{"compound": "B3AlN2As2", "space_group": "P3m1, No. 156", "method": "MACE-MPA-0 (machine-learned potential)", "remark": "without LO-TO splitting", "ω_max(Γ) [cm-1]": 825}
{"compound": "B3 ZnO", "system": "uniaxial strain ε = -0.8% along [111]", "method": "PBE", "remark": "without LO-TO splitting", "ω_max(Γ) [cm-1]": 364, "experiment": "unstrained ZnO (P63mc): highest zone-centre phonon 551.7 cm⁻¹ (single crystal, 10 K, inelastic neutron scattering)"}